Calculated properties

MgZnGeO₄ (Imma)
functional: HSE06 hybrid DFT
theoretical Eg: 3.93 eV

Ag4Tl4S6TeSe (P1)
functional: GGA-PBEsol
theoretical Eg: 0.00 eV

TaNiSi (P-62m), (10-10) surface, 5.3 Å film
functional: HISS
theoretical Eg: 0.00 eV

ScTe₄ (P4/mcc)
functional: HISS+SOC
theoretical Eg: 0.00 eV

Zr₈Zn₄InGa₃ (Immm)
functional: SOGGA
theoretical Eg: 0.00 eV

YNiGe₃ (Cmmm)
functional: DFT-LDA
theoretical Eg: 0.00 eV
experimental value: band gap 0 eV (a metal, no gap)

MgAg₃Ga₃ (R3̄m)
functional: r²SCAN+SOC
theoretical Eg: 0.00 eV

Cd₃O₂Cl₂ (P2₁/c)
functional: r2SCAN meta-GGA
theoretical Eg: 1.72 eV

Pb₃GeSe₄ (C2/m)
functional: DFT-LDA
theoretical Eg: 0.00 eV

InCu₃Au₄Sn₄ (C2/m), (100)-oriented surface, 19.9 Å film
functional: HISS
theoretical Eg: 0.00 eV

Hf₆In₅Sb (Cmmm), (010)-oriented surface, 19.8 Å film
functional: AM05
theoretical Eg: 0.00 eV

LiScI₄ (C2/m), isolated sheet, 1 layer
functional: rVV10
theoretical Eg: 1.47 eV

MoW₆Al (C2/m)
functional: AM05
theoretical Eg: 0.00 eV

ZrAuIn (F4̄3m), (110)-oriented surface, 11.3 Å film
functional: HSE06 hybrid DFT
theoretical Eg: 0.00 eV

Y₂Pd₂In (P4/mbm)
functional: HSE06 hybrid DFT
theoretical Eg: 0.00 eV

Al₂Ga₂N₂PSb (Amm2)
functional: DFT-LDA
theoretical Eg: 0.00 eV

Sr₂In₃GaO₈ (R3̄m)
functional: r²SCAN+D3(BJ)-ATM
theoretical Eg: 2.33 eV

VMoN2 (P-6m2), (11-20) surface, 4.2 Å film
functional: HSE12s
theoretical Eg: 0.00 eV

LaYRhCu (F4̄3m), (110)-oriented surface, 9.9 Å film
functional: r2SCAN meta-GGA
theoretical Eg: 0.00 eV

TaNbVW (F4̄3m), (110)-oriented surface, 6.7 Å film
functional: HSE06 hybrid DFT
theoretical Eg: 0.00 eV

K₂LaReN₄ (I4̄), (100)-oriented surface, 6.1 Å film
functional: GGA-PBEsol
theoretical Eg: 2.08 eV

Ga5PAs3Sb (Imm2), (010) surface, 6.1 Å film
functional: DFT-LDA
theoretical Eg: 0.00 eV

Ba₂Ga₃Al₄Si (P4̄m2)
functional: r2SCAN meta-GGA
theoretical Eg: 0.00 eV

MgLaSn (P4/nmm), (100)-oriented surface, 13.8 Å film
functional: HISS
theoretical Eg: 0.00 eV

ZnCdHg₃S₂Te₃ (Pm)
functional: HSE06 hybrid DFT
theoretical Eg: 0.00 eV

Ta₂AlO₆ (P4₂/mnm), (001)-oriented surface, 17.9 Å film
functional: HSE06 hybrid DFT
theoretical Eg: 1.87 eV

Ni₂Cu (C2/c), (001)-oriented surface, 4.0 Å film
functional: HSEsol
theoretical Eg: 0.00 eV

Hg₂SnSiAs₄ (I4̄), (100)-oriented surface, 6.0 Å film
functional: HISS
theoretical Eg: 1.70 eV

tantalum(IV) selenide (Cm)
functional: r²SCAN+rVV10
theoretical Eg: 0.00 eV
experimental value: TaSe2 (2H, P63/mmc): band gap 0 eV (a metal, no gap)

Hf₂TiC₂ (C2/m), (010)-oriented surface, 9.2 Å film
functional: HSE06 hybrid DFT
theoretical Eg: 0.00 eV

ZrTi₂SiO₈ (Cmmm), (100)-oriented surface, 9.5 Å film
functional: GGA-PBEsol
theoretical Eg: 1.46 eV

Ti₄FeNi (P4/mmm), (101)-oriented surface, 11.3 Å film
functional: GGA-PBEsol
theoretical Eg: 0.00 eV